orthorhombic Pb1 S3 Zr1 (Pnma) by r²SCAN+rVV10 => atomic volume 23.8 A^3/atom; vs measured: volume = 23.63 Å³/atom (diffraction)